La3Al (Pm-3m): theory against experiment

### Lattice constant a
| source | value | notes |
|---|---|---|
| r²SCAN | 4.988 Å | calculated |
| GGA-PBE | 4.984 Å | calculated |
| GGA-PBEsol | 4.887 Å | calculated |
| experiment | 5.053 Å | single crystal, 100 K, single-crystal X-ray diffraction |
| experiment | 5.049 Å | single crystal, 40 K, single-crystal X-ray diffraction |
| experiment | 5.059 Å | single crystal, 300 K, single-crystal X-ray diffraction |
| experiment | 5.093 Å | Cu3Au type |

### Electron-phonon coupling
| source | value | notes |
|---|---|---|
| linear response in PBEsol | 1.64 | calculated |
| r²SCAN | 2.9 | calculated |
| linear response in r2SCAN | 2.99 | calculated |
| experiment | 0.88 | single crystal, by McMillan's formula, McMillan equation |

### Band gap
| source | value | notes |
|---|---|---|
| DFT-LDA | 0.00 eV | calculated |
| AM05 | 0.00 eV | calculated |
| GGA-PBE | 0.00 eV | calculated |
| WC | 0.00 eV | calculated |
| r2SCAN+rVV10 | 0.00 eV | calculated |
| mBEEF | 0.00 eV | calculated |
| HSE12s | 0.00 eV | calculated |
| PBE+D3(BJ) | 0.00 eV | calculated |
| HSE | 0.00 eV | calculated |
| GGA-PBEsol | 0.00 eV | calculated |
| r2SCAN+D3(BJ) | 0.00 eV | calculated |
| optB88-vdW | 0.00 eV | calculated |
| r²SCAN | 0.00 eV | calculated |
| experiment | 0 eV | a metal, no gap |